{"formula": "LiZrCu4", "sg": "F-43m", "case": "+4.5% shear strain between [110] and [001]", "xc": "DFT-PBEsol", "lowest q = 0 optical phonon frequency ν_opt (minus sign if imaginary) [1/cm]": 110.6}
{"formula": "ClI2Y", "sg": "C2/m", "xc": "r2SCAN+D3(BJ)", "harmonic average of the effective mass of holes over crystal directions [mₑ]": 1.030, "highest Gamma-point phonon wavenumber of the calculated cell [1/cm]": 256.6}
{"formula": "Ga2NiSe4", "sg": "P-42m", "xc": "AM05", "calculated VBM–CBM gap [eV]": 0.00}
{"formula": "strontium hafnate", "sg": "Cmcm", "xc": "DFT-r2SCAN", "volume per atom [Å3/atom]": 13.7}
{"formula": "Hf2OS", "sg": "P63/mmc", "case": "on the lattice of Hf2CS", "xc": "DFT-PBEsol", "near-Fermi-level density of states (DOS, window half-width ≈ 0.2 eV) [states/eV per atom]": 0.783}
{"formula": "InNaTe2", "sg": "I-42d", "xc": "PET-OMat-S (machine-learned potential)", "elastic stiffness coefficient c44 [GPa]": 9.89, "Poisson's ratio from the Hill-averaged bulk and shear moduli": 0.356, "longitudinal wave speed cL in a polycrystal [km/s]": 2.676, "transverse sound velocity vt of the polycrystalline aggregate [km/s]": 1.265, "elastic Debye temperature θD [K]": 124.1}
{"formula": "silver aluminum sulfide", "sg": "Pna21", "case": "under 4 GPa", "xc": "DD-RSH-CAM", "calculated lowest direct bandgap [eV]": 4.159, "expt.": "AgAlS2 (chalcopyrite, I-42d) at ambient pressure: band gap 3.13 eV"}
{"formula": "AlGaNP", "sg": "Pmc21", "xc": "DFT-PBEsol", "elastic Debye temperature θD [K]": 551.3}
{"formula": "Au2Ba4OS7Sr", "sg": "Cm", "case": "(100)-plane biaxial strain: +3%, cell clamped out of plane", "xc": "RS-DDH", "calculated lowest direct bandgap [eV]": 1.513}
{"formula": "half-Heusler GeIrTa", "xc": "DD-RSH-CAM", "calculated VBM–CBM gap [eV]": 1.43, "expt.": "band gap 1.64 eV (cubic half-Heusler (LiAlSi-type), ceramic, 300 K, UV-vis diffuse reflectance)"}
{"formula": "Cd2Si2PSbAs2", "sg": "C2", "case": "+1% uniaxial strain along [010]", "xc": "PET-MAD-S 1.6 (machine-learned potential)", "volume per atom [Å3/atom]": 24.7}
{"formula": "CaNiOS", "sg": "Cmc21", "xc": "r2SCAN+rVV10", "near-Fermi-level density of states (DOS, window half-width ≈ 0.4 eV) [states/eV per atom]": 0.786}
{"formula": "Ga3PtSc3Si2", "sg": "P-62m", "xc": "DFT-PBEsol", "near-Fermi-level density of states (DOS, window half-width ≈ 0.2 eV) [states/eV per atom]": 0.434, "Voigt–Reuss–Hill shear modulus [GPa]": 62.45, "Young's modulus E in the Hill approximation [GPa]": 159.3, "elastic stiffness coefficient c11 [GPa]": 176.9, "elastic stiffness coefficient c12 [GPa]": 88.24, "elastic stiffness coefficient c13 [GPa]": 83.37}
{"formula": "CGeV2 MAX phase", "case": "under 3 GPa", "xc": "DFT-r2SCAN", "bulk resistivity at room temperature [μΩ-cm]": 27.2, "expt.": "CGeV2 (P63/mmc) at ambient pressure: resistivity 21 μΩ cm (295 K)"}
{"formula": "3R-gallium selenide", "case": "[11-20]–[1-100] shear strain: +1.5%", "xc": "DFT (LDA)", "calculated lowest direct bandgap [eV]": 0.728, "expt.": "unstrained GaSe (R3m): band gap 2.0 eV"}
{"formula": "CoNiS2", "sg": "P-4m2", "xc": "r2SCAN+rVV10", "remark": "not the ground state", "volume per atom [Å3/atom]": 16.1}
{"formula": "YRhCuZn", "sg": "F-43m", "xc": "SevenNet-0 (machine-learned potential)", "Voigt–Reuss–Hill shear modulus [GPa]": 9.91, "Young's modulus E in the Hill approximation [GPa]": 28.78, "elastic stiffness coefficient c11 [GPa]": 108.0, "elastic stiffness coefficient c12 [GPa]": 95.35, "elastic stiffness coefficient c44 [GPa]": 13.36, "Poisson's ratio from the Hill-averaged bulk and shear moduli": 0.452}
{"formula": "GeO2Sr", "sg": "Pmmn", "xc": "DFT-PBEsol", "calculated VBM–CBM gap [eV]": 1.89}
{"formula": "AlB2-type chromium diboride", "case": "[1-100]–[11-20] shear strain: +0.75%", "xc": "HISS", "lowest q = 0 optical phonon frequency ν_opt (minus sign if imaginary) [1/cm]": 446.8}
{"formula": "CuPSe2Tl2", "sg": "I-4m2", "xc": "DFT-r2SCAN", "remark": "metallic, and in good metals electrons carry most of the heat; the lattice part leaves out scattering by electrons, so may be too high", "lowest q = 0 optical phonon frequency ν_opt (minus sign if imaginary) [1/cm]": 32.28, "average lattice thermal conductivity at 300 K [W m⁻¹ K⁻¹]": 5.405, "lattice thermal conductivity perpendicular to the c axis at 300 K [W m⁻¹ K⁻¹]": 6.088, "κl,avg (300 K, no isotope scattering) [W m⁻¹ K⁻¹]": 5.429}
{"formula": "PtTe", "sg": "R-3m", "xc": "HSE06+D3(BJ)", "calculated VBM–CBM gap [eV]": 0.00, "expt.": "band gap 0 eV (a metal, no gap)"}
{"formula": "As4Os", "sg": "C2221", "xc": "DFT-PBEsol", "volume per atom [Å3/atom]": 18.9}
{"formula": "Be3O5Zn2", "sg": "R3m", "xc": "AM05", "calculated VBM–CBM gap [eV]": 1.58, "expt.": "Be0.6Zn0.4O (alloy, wurtzite, P63mc): band gap 5.01 eV"}
{"formula": "Al4NiRh", "sg": "I422", "xc": "PET-OMat-S (machine-learned potential)", "Voigt–Reuss–Hill shear modulus [GPa]": 45.10, "Young's modulus E in the Hill approximation [GPa]": 116.1, "elastic stiffness coefficient c11 [GPa]": 131.6, "elastic stiffness coefficient c12 [GPa]": 101.8, "elastic stiffness coefficient c13 [GPa]": 36.52, "elastic stiffness coefficient c33 [GPa]": 204.3}